| formula | space group | case | observed | theory | remark | result |
|---|---|---|---|---|---|---|
| In5P2As2Sb | I-4m2 | - | - | B3LYP | - | calculated E_g 0.63 eV |
| Be2Si2P3Bi | C2 | - | - | HSEsol | - | calculated E_g 0.93 eV |
| V2NAs | P6_3/mmc | - | - | TPSS | - | electronic DOS in a window of about ±0.2 eV centered on the Fermi energy 0.767 states/eV per atom |
| AlBN2 | R3m | [0001] axis strained uniaxially by +1.6% | - | PBEsol on HSE06 bands+SOC | - | isotropic average of the electron mobility at room temperature 261.3 cm2/V·s; electron mobility along the stress direction at room temperature 357.1 cm2/V·s; average μ_e perpendicular to the stress direction at room temperature 213.4 cm2/V·s; 300 K hole mobility μ_p, avg. over crystal directions 40.26 cm2/V·s; μ_h along the stress axis at room temperature 10.96 cm2/V·s; average hole mobility perpendicular to the stress at room temperature 54.91 cm2/V·s |
| ZrTiSn2S2Se6 | Cm | - | - | optB88-vdW | doubtful: the gap is so narrow that the bands may be inverted | hole effective mass m_h* harmonically averaged over directions 0.723 m_0 |
| LaNiAl | P-62m | - | - | PBEsol | - | volume 19.4 Å³ per atom |
| Y-Pt-Sn compound YPt2Sn | Fm-3m | - | - | PET-MAD-S 1.6 (machine-learned potential) | - | enthalpy of formation -0.93 eV atom⁻¹ |
| In3AlAs3Sb | Pmm2 | - | - | LDA | without LO-TO splitting | highest Γ-point phonon frequency 339 cm^-1 |
| PbB2SnO6 | R-3 | - | - | r²SCAN+rVV10 | - | electron band mass 0.51 m_0 |
| CsBrCl2 | R-3m | - | - | HSE06 | - | electron band mass 0.93 m_0 |
| yttrium indium aluminum nitride (Y4InAl2N7) | R3m | - | - | r2SCAN | without LO-TO splitting | highest Γ-point phonon frequency 666 cm^-1 |
| rubidium silver indium chloride (Rb2AgInCl6) | Fm-3m | at the lattice parameters of Rb2AgGaCl6 | - | PBEsol | - | lowest optical phonon frequency at Γ (imaginary shown as negative) -58.07 cm^-1; linear birefringence (e-ray index minus o-ray index) 0.000 |
| Cs2PbCl2At2 | I4/mmm | external pressure of 3 GPa | - | PBEsol | - | calculated E_g 1.91 eV |
| CaRhO6I | P312 | - | - | r2SCAN | - | enthalpy of formation -1.32 eV atom⁻¹ |
| Nb-Ru compound Nb2Ru | P-3m1 | external pressure of 2 GPa | - | r2SCAN | - | volume 16.2 Å³ per atom |
| Ruddlesden-Popper Ba2ZrO4 | I4/mmm | - | - | HSE06 | - | calculated smallest direct gap 4.807 eV |
| lead gallium telluride (PbGa2Te4) | Cccm | - | - | r2SCAN | - | lowest optical phonon frequency at Γ (imaginary shown as negative) -25.00 cm^-1 |
| hafnium manganese phosphide (Hf3MnP4) | P3m1 | - | - | SevenNet-l3i5 (machine-learned potential) | without LO-TO splitting | highest Γ-point phonon frequency 357 cm^-1 |
| Y2WMo | P4mm | - | - | r²SCAN+SOC | - | enthalpy of formation 0.24 eV atom⁻¹ |
| Au2Al2S2TeSe | P1 | - | - | PBEsol | - | hole effective mass m_h* harmonically averaged over directions 0.412 m_0; isotropic shear modulus μ (Hill approximation) 16.01 GPa; VRH Young's modulus 39.86 GPa; Poisson's ratio (Hill) 0.245; polycrystalline longitudinal sound velocity 2.717 km/s |
| calcium lead fluoride (CaPbF6) | Fm-3m | external pressure of 8 GPa | - | PBEsol | - | static relative permittivity 7.3 |
| Sc-Pd-Zn compound Sc2PdZn | P4/mmm | - | - | PBEsol | - | electronic DOS in a window of about ±0.4 eV centered on the Fermi energy 0.731 states/eV per atom |
| ferroelectric LiTaO3 | - | under biaxial strain of -1.6% in the (10-10) plane | unstrained LiTaO3 (R3c): optical gap = 4.64 eV (single crystal, optical absorption) | evGW0@r²SCAN | - | calculated E_g 5.94 eV |
| Ni-V compound NiV | Pm-3m | at the lattice parameters of MoV | - | optB88-vdW+SOC | - | total magnetic moment per atom 1.00 μ_B/atom |
| LiY2AuO2Te2 | P-4m2 | +2.4% uniaxial strain along [100] | - | PET-OMat-S (machine-learned potential) | - | volume 20.4 Å³ per atom |
| Mg-Cd-In-Bi compound Mg3CdIn2Bi2 | Fmmm | - | - | HSE06 | - | volume 25.4 Å³ per atom |
| GaAlAsSb | P3m1 | ε_biax = -3.6% in the (0001) plane, all other strains zero | - | PBEsol | - | E(ε) − E(0) 36.01 meV per atom; direction-averaged in-plane stress σ_ip (positive for tension) -6.513 GPa |
| SnGe3S8 | C2/m | - | - | LDA | doubtful: it includes the strain energy of another functional's geometry | enthalpy of formation -0.39 eV atom⁻¹ |
| beryllium mercury sulfide (BeHg3S4) | I-42m | - | - | PET-OMat-S (machine-learned potential) | without LO-TO splitting | highest Γ-point phonon frequency 475 cm^-1 |
| Ti-Zr-Cu compound TiZr3Cu2 | P4mm | - | - | r²SCAN+D3(BJ) | - | volume 17.9 Å³ per atom |
| titanium vanadium iridium oxide (TiVIr2O8) | Immm | - | - | SevenNet-0 (machine-learned potential) | - | lowest optical phonon frequency at Γ (imaginary shown as negative) -74.26 cm^-1 |
| Nb-Co compound NbCo5 | Cmmm | at the lattice parameters of NbIr5 | - | r2SCAN | without LO-TO splitting | highest Γ-point phonon frequency 167 cm^-1 |